DFT results

- SrRuO₃ (space group P4/mmm, No. 123): r2SCAN N(E) within ~0.4 eV of E_F 0.414 states/eV per atom, maximum local spin moment 1.349 Bohr magnetons; vs expt.: SrRuO3 (Pnma): ordered moment = 1.4 μB (for Ru, neutron powder diffraction)
- hcp Co (space group P6₃/mmc, No. 194): EAM (force field) volume 11.1 Å^3/atom; vs expt.: volume = 11.07 Å³/atom (diffraction)